Q: What does r²SCAN give for O3RbV in No. 57?
A: The volume is 17.2 Å³ per atom.
When it is measured, the volume is 17.18 Å³/atom (diffraction).

Task: estimate the r²SCAN result for B5NdNiO10 in No. 14.
Answer: volume 9.1 Å³ per atom
Experiment gives it a volume of 9.06 Å³/atom (diffraction).